DFT results

Compound & Space group & measured & Theory & Computed band gap [eV] \\
\hline
cadmium diphosphide & No. 14 & CdP2 (P43212): band gap = 2.02 eV (single crystal, 293 K) & r2SCAN meta-GGA & 0.73 \\